Crystal  Space group  Case  measured  Theory  Remark  Volume [Å³ per atom]
fcc Ca  Fm-3m  -  volume = 43.63 Å³/atom (299 K, diffraction)  PET-OMAD-S (machine-learned potential)  -  40.5
tetragonal AgZn₂AlTe₄  I4̄2m, tetragonal  at p = 1.5 GPa  -  PET-MAD-S 1.6+D3(BJ) (machine-learned potential)  -  28.2
trigonal AgTlSnF₆  P312, trigonal  -  -  optB88-vdW  -  19.5
orthorhombic Cd₃Zn₂S₄Te  Imm2, orthorhombic  -  -  optB88-vdW  -  25.3
rhombohedral SbRhF₆  R3̄, rhombohedral  -  -  PBEsol  -  14.8
In2O3  P63/mmc  at 6 GPa  In2O3 (R-3c) at ambient pressure: volume = 12.61 Å³/atom (diffraction)  PBEsol  -  13.0
MgZnSe2  Pmn21  -  -  PET-OMat-S+D3(BJ) (machine-learned potential)  -  24.4
monoclinic CdC₂N₂Se₂  C2/c, monoclinic  -  -  r2SCAN  -  20.9
MgZrIrCu  F-43m  -  -  WC  -  16.1
hexagonal Ca₂AgCuAs₂  P6̄m2, hexagonal  -  -  r2SCAN  -  21.2
hexagonal scandium(III) oxide  P6₃/mmc, hexagonal  -  Sc2O3 (Ia-3): volume = 11.80 Å³/atom (diffraction)  MS-PBEl  -  12.7
trigonal Mn₂FeC₆As₆  P3̄1m, trigonal  -  -  r2SCAN  -  21.1
tetragonal HfTa₂Al₄  I4/mmm, tetragonal  -  -  AM05  -  17.0
orthorhombic TiTaNi₂Al₄  Pmm2, orthorhombic  uniaxial strain ∥ [001]: -3%  -  EAM (force field)  doubtful: it relaxed to a cell whose proportions differ from the given one's by over 8%  15.4
tetragonal Pd₅CdP  P4/mmm, tetragonal  -  -  HSEsol  -  15.0
triclinic ZnCuSn₂P₃Sb  P1, triclinic  -  -  PBEsol  -  23.3